{"compound": "HgO", "space_group": "C2/c", "method": "MS0", "calculated maximum gap around the Fermi energy [eV]": 1.645, "calculated energy gap between occupied and unoccupied states [eV]": 1.645, "observed": "HgO (Pnma): band gap 2.2 eV"}
{"compound": "ordered NiSe0.5S1.5", "system": "2D form", "method": "HSEsol", "calculated maximum gap around the Fermi energy [eV]": 0.704, "calculated energy gap between occupied and unoccupied states [eV]": 0.704}
{"compound": "CdCo2F6", "space_group": "P-31m", "system": "Al substituting for Co, 1 in 6", "method": "BLYP", "remark": "doubtful", "calculated maximum gap around the Fermi energy [eV]": 0.226}
{"compound": "c-Hf3N4", "system": "Zn_Hf, 16.7% Zn-doped", "method": "DFT-LDA", "calculated maximum gap around the Fermi energy [eV]": 1.413, "calculated energy gap between occupied and unoccupied states [eV]": 0.000, "observed": "undoped Hf3N4 (I-43d): band gap 1.8 eV (at an unstated temperature, by x-ray absorption and emission)"}
{"compound": "Ga2Al2PAs3", "space_group": "Cm", "method": "AM05", "calculated maximum gap around the Fermi energy [eV]": 1.414, "calculated energy gap between occupied and unoccupied states [eV]": 1.414}
{"compound": "Rb2HfClBr5", "space_group": "I4mm", "method": "DD-r2SCANH", "calculated maximum gap around the Fermi energy [eV]": 5.851, "calculated energy gap between occupied and unoccupied states [eV]": 5.851}
{"compound": "Al3NP2", "space_group": "Imm2", "system": "Pb substituting for Al (next to 2 N), 1 in 27", "method": "r2SCAN+SOC", "calculated maximum gap around the Fermi energy [eV]": 0.827, "calculated energy gap between occupied and unoccupied states [eV]": 0.000}
{"compound": "BeCd3Zn2Te6", "space_group": "P1", "system": "Li substituting for Zn (site 1 of 2), 1 in 4", "method": "HSE06 hybrid DFT", "calculated maximum gap around the Fermi energy [eV]": 1.983, "calculated energy gap between occupied and unoccupied states [eV]": 0.000}
{"compound": "ilmenite-type ZnTiO3", "space_group": "R-3", "system": "Ir substituting for Ti, 1 in 8", "method": "HSE06 hybrid DFT", "calculated maximum gap around the Fermi energy [eV]": 1.659, "calculated energy gap between occupied and unoccupied states [eV]": 1.659, "total magnetic moment per cell [Bohr magnetons]": 1, "largest local spin magnetic moment μ_spin [Bohr magnetons]": 0.592, "observed": "undoped ZnTiO3 (R-3): band gap 3.1 eV"}
{"compound": "SrLa2P2N6", "space_group": "P-1", "method": "CAM-B3LYP", "calculated maximum gap around the Fermi energy [eV]": 6.434, "calculated energy gap between occupied and unoccupied states [eV]": 6.434}
{"compound": "HgIn2S4", "space_group": "Fd-3m", "method": "MGGAC", "calculated maximum gap around the Fermi energy [eV]": 1.787, "calculated energy gap between occupied and unoccupied states [eV]": 1.787, "observed": "band gap 1.64 eV (300 K, optical transmission)"}
{"compound": "Al4CO4", "space_group": "Cmc21", "method": "HISS", "calculated maximum gap around the Fermi energy [eV]": 5.864, "calculated energy gap between occupied and unoccupied states [eV]": 5.864}
{"compound": "AgHgPS4", "space_group": "Pc", "system": "neutral V_P, calculated in a cell of 28 atoms", "method": "HSE06 hybrid DFT", "calculated maximum gap around the Fermi energy [eV]": 1.835, "calculated energy gap between occupied and unoccupied states [eV]": 0.000, "observed": "undoped AgHgPS4 (Pc): band gap 2.63 eV (optical band gap)"}
{"compound": "WO3", "space_group": "P-421m", "method": "HSE06 hybrid DFT", "calculated maximum gap around the Fermi energy [eV]": 2.460, "calculated energy gap between occupied and unoccupied states [eV]": 2.460, "observed": "WO3 (phase not stated): band gap 2.7 eV (indirect, approximate)"}
{"compound": "HfZr2S4Se2", "space_group": "P3m1", "method": "HSE06+D3(BJ)", "calculated maximum gap around the Fermi energy [eV]": 1.260, "calculated energy gap between occupied and unoccupied states [eV]": 1.260}
{"compound": "In5NP4", "space_group": "Cm", "system": "neutral In_i, calculated in a cell of 30 atoms", "method": "LAK", "calculated maximum gap around the Fermi energy [eV]": 0.865, "calculated energy gap between occupied and unoccupied states [eV]": 0.000}